Computed values

According to PBEsol, ordered In₀.₅Ga₀.₅As in Cm (uniaxial strain ε = -0.8% along [010]) has a strain energy Es of 0.523 meV/atom and an applied uniaxial stress (σ > 0 for tension) of -0.713 GPa.

At the optB88-vdW level, CuInOS in R3m shows a mean density of states in a window of roughly ±0.2 eV centred on EF of 0.247 states/eV per atom and a mean Fermi velocity ⟨vF⟩ of 3.432 10⁵ m/s.

At the PBEsol level, MnN₂Si in Pna2₁ (+3.6% biaxial strain parallel to (001), zero out-of-plane strain) shows a computed direct band gap of 1.567 eV.

At the r2SCAN level, AuBSe₂ in P3m1 shows a mean density of states in a window of roughly ±0.2 eV centred on EF of 0.271 states/eV per atom.

According to PET-OMAD-S (machine-learned potential), K3NaS2O8 in P-3m1 (+1.2% biaxial strain in the (10-10) plane) has a strain energy Es of 0.856 meV/atom and an average of the two in-plane principal stresses (tension taken as positive) of 0.756 GPa.

According to revPBE, rock salt NTi in Fm3̄m (+3% axial strain along [001] at fixed cross-section) has a computed energy gap of 0.00 eV. Experimentally, unstrained NTi (rock-salt (B1), Fm-3m) has a band gap of 0 eV (a metal, no gap).

At the PBE level, Pb2InNbO6 in P4/mmm (remark: doubtful) shows a hole effective mass (harmonic mean over directions) of 0.687 m_0.

According to WC, ordered Si₀.₅Ge₀.₅ in Pmma ((100) biaxial strain, ε = +1.2%) has a volume of 22.1 Å3/atom.

According to PBE, ScBiMn2O6 in R3 (remark: doubtful) has a computed energy gap of 0.80 eV.

According to PBEsol, W2MoSi6 in C222 (+2.4% biaxial strain in the (100) plane, other dimensions held) has a strain energy Es of 25.91 meV/atom and an average of the two in-plane principal stresses (tension taken as positive) of 12.36 GPa.

At the WC level, ordered Cs₀.₅Li₀.₅Cl₀.₅Br₀.₅ in R3m (under 1.5 GPa pressure) shows an effective mass of electrons of 0.42 m_0.

At the LDA level, ordered ZnS₀.₅Se₀.₅ in P3m1 shows a computed direct band gap of 1.495 eV.

According to PBE, MnSe in Fm3̄m (remark: not the ground state) has a volume of 19.3 Å3/atom. In the lab, it shows a volume of 20.66 Å³/atom (diffraction).

According to LDA, ordered FeHf₀.₅Ti₀.₅O₃ in R3 (remark: doubtful: the run may have ended in a false, metastable or unconverged electronic or spin state) has a magnetic moment per atom of 0.40 Bohr magnetons per atom.

At the PBE0@PBE level, Cd₃Mg₃SeTe₅ in P3m1 ((101̄0) biaxial strain, ε = +2.4%) shows a computed direct band gap of 1.911 eV.

At the PBE level, ordered YSc₀.₅In₀.₅N₂ in I4̄m2 ((001) biaxial strain, ε = +1.5%) (remark: without LO-TO splitting) shows a highest-frequency Γ mode without LO–TO splitting of 485 cm^-1.